## monoclinic GeP (C2/m)
HSEsol results
computed least direct gap: 1.50 eV
lab value: band gap = 0.9 eV